Cs2Sr2Cl3Br3 (P-4m2) | PBEsol+D3 | theoretical band gap E_g 4.56 eV
LaBiAl2O6 (I-42m), -1.5% uniaxial strain along [001], other dimensions held | DFT (PBEsol) (remark: doubtful) | harmonic mean of the directional hole effective masses 1.266 m_0
MgZnO2 (Pmc21) | DFT-LDA | theoretical minimum vertical band gap 2.197 eV; vs lab value: MgZnO2 (alloy, P63mc): band gap = 4.5 eV (film)
Cs₅Sr₂As₃ (No. 139) | DFT (PBE) | formation enthalpy -0.53 eV atom⁻¹
Ag₂Cu₂Al (No. 160) | DFT (PBEsol) | lattice constant a 2.780 Å | unit-cell edge length c 32.26 Å | volumetric mass density 8.533 g/cm3 | average nearest-neighbor distance 2.606 Å | min. Cu–1NN distance 2.507 Å | maximum distance from Cu to its first-shell neighbors 2.780 Å
WTi₃S₃Se₅ (No. 6), +1.5% isotropic strain within the (001) plane | PBE+D3(BJ) | V/N 20.1 Å³ per atom
O3-NaScO₂ (No. 166), +1.5% isotropic strain within the (0001) plane | DFT (PBEsol) | strain component in the direction normal to (0001) -0.691 %
ordered Ga₀.₅Sc₀.₅N (No. 8) | DFT-LDA | theoretical minimum vertical band gap 2.078 eV
LiAg₃H₄F₈ (No. 166), under an applied pressure of 6 GPa | DFT (PBEsol) (remark: doubtful) | harmonic mean of the directional hole effective masses 7.672 m_0
RbMg₂AsS (No. 119) | PBE+D3(BJ)+U (remark: doubtful) | mean electronic dielectric constant ε_∞ 5.690 | directionally averaged long-wavelength refractive index 2.385
PtNi₃Ge₄ (No. 123), under an applied pressure of 5 GPa | DFT (PBEsol) | lattice constant a 2.932 Å | volumetric mass density 10.63 g/cm3 | average nearest-neighbor distance 2.537 Å | min. Ge–1NN distance 2.499 Å | maximum distance from Ge to its first-shell neighbors 3.402 Å | (V − V_0)/V_0 -2.993 %
hexagonal nickel monosulfide, +1.2% isotropic strain within the (112̄0) plane | DFT (PBEsol) | lattice constant a 3.423 Å | unit-cell edge length c 5.139 Å | volumetric mass density 5.863 g/cm3 | average nearest-neighbor distance 2.335 Å | min. S–1NN distance 2.335 Å | maximum distance from S to its first-shell neighbors 2.368 Å; vs lab value: unstrained NiS (NiAs type, P63/mmc): density = 5.5 g/cm³; unstrained NiS (β, hP4, P63/mmc): a = 3.43 Å
Na2Mn2AsSb (P4mm) | DFT (PBEsol) (remark: doubtful: the gap is so narrow that the bands may be inverted) | harmonic mean of the directional hole effective masses 0.419 m_0
Ta₂NbCo₉ (No. 164), -1% isotropic strain within the (101̄0) plane | DFT (PBE) | electronic DOS in a window of about ±0.4 eV centered on the Fermi energy 1.074 states/eV per atom | strain energy E_s 3.882 meV/atom | avg. in-plane stress (+ = tension) -5.044 GPa
Al₃P₂As (No. 119) | DFT (PBE) (remark: doubtful) | m_e* 0.33 m_0
In₃P₂Sb (No. 156) | DFT (PBEsol) | theoretical band gap E_g 0.00 eV
hexagonal Mg₂Ni (No. 180) | DFT (PBEsol) | theoretical band gap E_g 0.00 eV
ordered SnSe₀.₄Te₀.₆ (No. 166), uniaxial strain ∥ [0001]: +1.2% | r2SCAN meta-GGA | lattice constant a 4.391 Å | unit-cell edge length c 54.45 Å | volumetric mass density 6.214 g/cm3 | average nearest-neighbor distance 3.104 Å | min. Te–1NN distance 3.169 Å | maximum distance from Te to its first-shell neighbors 3.176 Å
MgCuZn (Imma), +1% uniaxial strain along [100] | DFT (PBEsol) | V/N 14.8 Å³ per atom
cubic aluminum antimonide | PET-MAD-S 1.6 (machine-learned potential) | V/N 29.6 Å³ per atom; vs lab value: volume = 28.86 Å³/atom (diffraction)
β-bismuth monoiodide, uniaxial strain ∥ [100]: +0.5% | r2SCAN+D3(BJ) | theoretical minimum vertical band gap 1.005 eV; vs lab value: BiI (C2/m): band gap = 0.12 eV (at 316 K, by angle-resolved photoemission, on a single crystal)
ordered Hf₀.₇₅Ti₀.₂₅O₂ (No. 25) | DFT (PBE) | formation enthalpy -3.26 eV atom⁻¹
InSe (indium monoselenide), two-dimensional structure | DFT (PBEsol) | lattice constant a 4.017 Å | b-axis length 11.08 Å | average nearest-neighbor distance 2.650 Å | thickness d from the bottommost to the topmost atom 3.374 Å
ordered Sc₀.₅Al₀.₅N (No. 123), [100]–[001] shear strain: +1.5% | DFT (PBEsol) | m_e* 0.20 m_0